First-principles data

crystal	symmetry	case	theory	remark	result	measured
cesium copper tribromide	C222$_1$, No. 20	-	PET-OMAD-S (machine-learned potential)	-	cell volume per atom 29.4 Å³ per atom	volume = 30.98 Å³/atom (diffraction)
In$_4$SiO$_8$	C2/m, No. 12	at 1.5 gigapascals	mBJ	-	electron effective mass 0.34 m₀	-
KVW$_2$O$_8$	Imma, No. 74	-	PBE+U	-	largest single-site spin moment (m$_{max}$) 1.850 μ_B	-
magnesium orthogermanate	P-3m1, No. 164	-	DFT-LDA	-	electron effective mass 0.36 m₀	-
SbGa$_3$Al$_2$N$_6$	P3m1, No. 156	-	DFT-LDA	-	calculated bandgap energy 0.00 eV	-
tetragonal zirconia	-	-	rSCAN	-	calculated bandgap energy 4.57 eV	band gap = 5.8 eV (tetragonal)
CuGaSn$_2$O$_6$	Pmm2, No. 25	keeping the CuInSn$_2$O$_6$ lattice	DFT (PBEsol)	-	⟨d$_{NN}$⟩ 2.012 Å; average nearest-neighbor distance at the 8-coordinate Ga site 2.306 Å	-
RuCoAl$_2$	Fm-3m, No. 225	-	MACE-MPA-0 (machine-learned potential)	-	shear modulus (VRH average) 124.3 GPa; VRH Young's modulus 309.5 GPa; C$_{11}$ 350.9 GPa; C$_{12}$ 128.3 GPa; C$_{44}$ 133.8 GPa; VRH Poisson's ratio 0.245	-
ice VIII (H2O)	I41/amd	+1% biaxial strain in the (001) plane	PBE+D3(BJ)	-	static relative permittivity 4.6	unstrained H2O (ice, P63/mmc): static permittivity = 91.6 (273 K)
W$_3$VO$_8$	C2/m, No. 12	-	PW91	-	electronic DOS in a window of about ±0.4 eV centered on the Fermi energy 0.441 states/eV per atom	-
Ti$_3$Nb$_2$Al$_{11}$	P4mm, No. 99	-	DFT (PBEsol)	-	ρ 4.158 g/cm³; ⟨d$_{NN}$⟩ 2.746 Å; lattice parameter a 3.883 Å; c 16.59 Å; average nearest-neighbor distance at the 12-coordinate Nb site 2.820 Å	-
cinnabar mercury telluride	-	-	rev-vdW-DF2	-	lowest zone-center optical phonon frequency (negative if imaginary) 24.03 cm-1	-
ordered In$_{0.5}$Al$_{0.5}$As$_{0.25}$Sb$_{0.75}$	Pmm2, No. 25	-1.6% (100) biaxial strain	PET-OMAD-S (machine-learned potential)	without LO-TO splitting	maximum zone-center phonon frequency (no LO-TO splitting) 326 cm-1	-
magnesium germanium nitride	P3m1, No. 156	-0.5% (0001) biaxial strain	DFT (PBEsol)	doubtful: the gap is so narrow that the bands may be inverted	harmonic mean of the directional hole effective masses 0.378 m₀	-
Hf2TiGeSi4	Pm	-	DFT (PBE)	-	cell volume per atom 16.9 Å³ per atom	-
layered lithium cobalt oxide	R-3m, No. 166	+3% (0001) biaxial strain	DFT (PBE)	doubtful	static relative permittivity 20.2	-